Simulation summary

- Ga2NP in P3m1, no. 156, -1.5% biaxial strain in the (0001) plane: DFT (PBE) strain normal to the (0001) plane 0.694 %
- Rb2ThF6 in P-62m, no. 189, on the lattice of K2ThF6: SevenNet-0 (machine-learned potential) bulk modulus 63 GPa
- RbPbI3 in Pnma: PET-OMAD-S+D3(BJ) (machine-learned potential) energy of formation -1.3 eV per atom
- ordered W0.5Mo0.5Si2 in Cmmm, no. 65, +3% biaxial strain in the (100) plane: DFT (PBE) density of states within about 0.2 eV of the Fermi level 0.103 states/eV per atom
- AgAsS2 in R-3m, no. 166: MACE-MPA-0 (machine-learned potential) volume 19 Å³ per atom [observed: AgAsS2 (R-3): volume = 21.44 Å³/atom (diffraction)]
- Te6O11Br2 in Cmcm: r2SCAN meta-GGA longest distance from O to its first shell of neighbours 2.046 Å
- Sr2SnS4 in Ama2, +1% uniaxial strain along [100]: PET-OMAD-S (machine-learned potential) volume 26 Å³ per atom [observed: unstrained Sr2SnS4 (Ama2): volume = 26.61 Å³/atom (diffraction)]
- Sr2Ca2Mn9O17 in C2, no. 5: r2SCAN meta-GGA largest spin moment on one atom 4.280 μB